Simulation summary

## MgGeP2 in I-42d
hybrid DFT (HSE06) results
computed largest Eg near the Fermi energy: 2.102 eV
computed energy separation between the highest filled and lowest empty states: 2.102 eV
observed: MgGeP2 (sphalerite, F-43m): band gap = 2.0 eV

## Rb₂ZrClBr₅ in I4mm, No. 107, Cl-site S, sublattice concentration 1/4
DD-r2SCANH results
remark: doubtful: the cell's symmetry or starting geometry may have kept it from a lower structure
computed largest Eg near the Fermi energy: 3.042 eV
computed energy separation between the highest filled and lowest empty states: 3.042 eV

## Ge₇SSe₂Te₄ in Cm, No. 8
RS-DDH+SOC results
computed largest Eg near the Fermi energy: 0.363 eV
computed energy separation between the highest filled and lowest empty states: 0.363 eV

## BaSiSe₃ in C2/m, No. 12, Si-site In, sublattice concentration 1/8
vdW-DF-cx results
computed largest Eg near the Fermi energy: 2.284 eV
computed energy separation between the highest filled and lowest empty states: 0.000 eV

## YAgSeTe in Cmm2, No. 35, neutral Ag antisite on the Y site (next to 4 Se and 2 Te), simulation box of 32 atoms
DFT (PBEsol) results
computed largest Eg near the Fermi energy: 0.690 eV
computed energy separation between the highest filled and lowest empty states: 0.000 eV

## SrZrP₂O₈ in P1̄, No. 2, O-site H (site 7 of 8), sublattice concentration 1/32
hybrid DFT (HSE06) results
computed largest Eg near the Fermi energy: 4.279 eV
computed energy separation between the highest filled and lowest empty states: 1.811 eV
total magnetic moment per cell: 1 Bohr magnetons
maximum site-projected spin moment: 0.413 Bohr magnetons

## Ba2CuWO6 in I4/mmm, neutral F interstitial, 30-atom cell
HISS results
remark: doubtful
computed largest Eg near the Fermi energy: 0.666 eV

## Sn₄PtS₁₀ in P3̄m1, No. 164, neutral missing Sn atom (site 1 of 2), simulation box of 45 atoms
HISS results
remark: doubtful
computed largest Eg near the Fermi energy: 0.923 eV
total magnetic moment per cell: 2 Bohr magnetons
maximum site-projected spin moment: 0.724 Bohr magnetons

## Sc₂AlN₃ in Pmmn, No. 59, Sc-site Ga (site 2 of 2), sublattice concentration 1/16
HISS results
computed largest Eg near the Fermi energy: 2.162 eV
computed energy separation between the highest filled and lowest empty states: 2.162 eV

## Na₂PbMnCl₆ in R3, No. 146, Mn-site Cr, sublattice concentration 1/4
SOGGA results
computed largest Eg near the Fermi energy: 1.040 eV
computed energy separation between the highest filled and lowest empty states: 0.000 eV

## Zn2SiO4 in I-42d, Br substituting for O, 1 in 16
hybrid DFT (HSE06) results
computed largest Eg near the Fermi energy: 3.800 eV
computed energy separation between the highest filled and lowest empty states: 0.000 eV
observed: undoped Zn2SiO4 (willemite, R-3): band gap = 5.4 eV

## CaF2 in Pnma
DSH results
computed largest Eg near the Fermi energy: 13.16 eV
computed energy separation between the highest filled and lowest empty states: 13.16 eV
observed: CaF2 (fluorite, Fm-3m): band gap = 12.0 eV

## In₃PAs₂ in P3m1, No. 156, neutral missing As atom (site 1 of 4), simulation box of 48 atoms
hybrid DFT (HSE06) results
computed largest Eg near the Fermi energy: 0.236 eV
computed energy separation between the highest filled and lowest empty states: 0.000 eV
observed: undoped In3PAs2 (alloy, F-43m): band gap = 0.7 eV (0 K, transmission edge and photoluminescence)

## half-Heusler ZrPdGe in F-43m, Nb substituting for Zr, 1 in 8
hybrid DFT (HSE06) results
computed largest Eg near the Fermi energy: 0.914 eV
computed energy separation between the highest filled and lowest empty states: 0.000 eV

## CaB2S4 in Cc, neutral S vacancy (site 2 of 4), 42-atom cell
DSH results
computed largest Eg near the Fermi energy: 4.069 eV
computed energy separation between the highest filled and lowest empty states: 4.069 eV

## chalcopyrite MgSiP₂, Mg-site Bi, sublattice concentration 1/16
DFT (r2SCAN) results
computed largest Eg near the Fermi energy: 0.751 eV
computed energy separation between the highest filled and lowest empty states: 0.000 eV
observed: undoped MgSiP2 (chalcopyrite, I-42d): band gap = 2.34 eV (UV-vis-NIR transmittance)

## β-CuCNS in P6₃mc, No. 186
DFT (LDA) results
computed largest Eg near the Fermi energy: 1.839 eV
computed energy separation between the highest filled and lowest empty states: 1.839 eV
observed: band gap = 3.6 eV

## KAgCl3 in C2/c
HISS results
computed largest Eg near the Fermi energy: 3.659 eV
computed energy separation between the highest filled and lowest empty states: 0.000 eV

## AuGaSe₂ in Cc, No. 9, neutral missing Au atom, simulation box of 32 atoms
DFT (PBEsol) results
computed largest Eg near the Fermi energy: 1.164 eV
computed energy separation between the highest filled and lowest empty states: 0.000 eV

## MnRh₂S₄ in I4₁/amd, No. 141, Mn-site Cu, sublattice concentration 1/4
B1WC results
computed largest Eg near the Fermi energy: 1.040 eV
computed energy separation between the highest filled and lowest empty states: 0.000 eV
total magnetic moment per cell: 4 Bohr magnetons
maximum site-projected spin moment: 4.258 Bohr magnetons

## ScGe₂TaO₈ in I4̄m2, No. 119, neutral H interstitial, simulation box of 24 atoms
hybrid DFT (HSE06) results
computed largest Eg near the Fermi energy: 4.178 eV
computed energy separation between the highest filled and lowest empty states: 0.876 eV
total magnetic moment per cell: 1 Bohr magnetons

## KSrNb₂O₆F in Immm, No. 71
hybrid DFT (HSE06) results
computed largest Eg near the Fermi energy: 3.396 eV
computed energy separation between the highest filled and lowest empty states: 3.396 eV

## zinc blende BN
hybrid DFT (HSE06) results
computed largest Eg near the Fermi energy: 5.804 eV
computed energy separation between the highest filled and lowest empty states: 5.804 eV
observed: band gap = 6.4 eV (zincblende, 300 K)

## YRhZn₄ in F4̄3m, No. 216, Y-site Sc, sublattice concentration 1/4
GW (G0W0@r2SCAN) results
computed largest Eg near the Fermi energy: 0.627 eV
computed energy separation between the highest filled and lowest empty states: 0.627 eV

## CdSn₃Zn₂O₆ in Pm, No. 6, neutral interstitial Cd, simulation box of 24 atoms
HISS results
computed largest Eg near the Fermi energy: 0.949 eV
computed energy separation between the highest filled and lowest empty states: 0.949 eV

## Ga₃P₂As in P6₃mc, No. 186, Ga-site Cd (next to 1 As and 3 P), sublattice concentration 1/24
hybrid DFT (HSE06) results
computed largest Eg near the Fermi energy: 1.611 eV
computed energy separation between the highest filled and lowest empty states: 0.000 eV

## PtSi₃P₂ in P1, No. 1, Si-site Sb (site 3 of 6), sublattice concentration 1/24
r2SCAN+SOC results
computed largest Eg near the Fermi energy: 0.620 eV
computed energy separation between the highest filled and lowest empty states: 0.000 eV

## Mg6TiO8 in Fm-3m, Ga substituting for Mg, 1 in 24
DFT (r2SCAN) results
computed largest Eg near the Fermi energy: 3.889 eV
computed energy separation between the highest filled and lowest empty states: 0.000 eV

## ordered GeSe₀.₅Te₀.₅, Se-site Br in a sheet, +0.75% in-plane biaxial strain, 25% Br doping
hybrid DFT (HSE06) results
computed largest Eg near the Fermi energy: 0.593 eV
computed energy separation between the highest filled and lowest empty states: 0.000 eV

## Ir₃Si₇ in Im3̄m, No. 229
hybrid DFT (HSE06) results
computed largest Eg near the Fermi energy: 0.821 eV
computed energy separation between the highest filled and lowest empty states: 0.821 eV

## Mg4AlTaO8 in F-43m, Mo substituting for Ta, 1 in 4
hybrid DFT (HSE06) results
computed largest Eg near the Fermi energy: 2.184 eV
computed energy separation between the highest filled and lowest empty states: 1.878 eV
total magnetic moment per cell: 1 Bohr magnetons
maximum site-projected spin moment: 0.800 Bohr magnetons

## tetragonal SrTiO₃ in I4/mcm, No. 140, O-site F (6-fold site), doped with 4.17% fluorine
hybrid DFT (HSE06) results
computed largest Eg near the Fermi energy: 3.149 eV
computed energy separation between the highest filled and lowest empty states: 0.000 eV
observed: undoped SrTiO3 (perovskite, I4/mcm): band gap = 3.26 eV (single crystal, 3 K, optical absorption)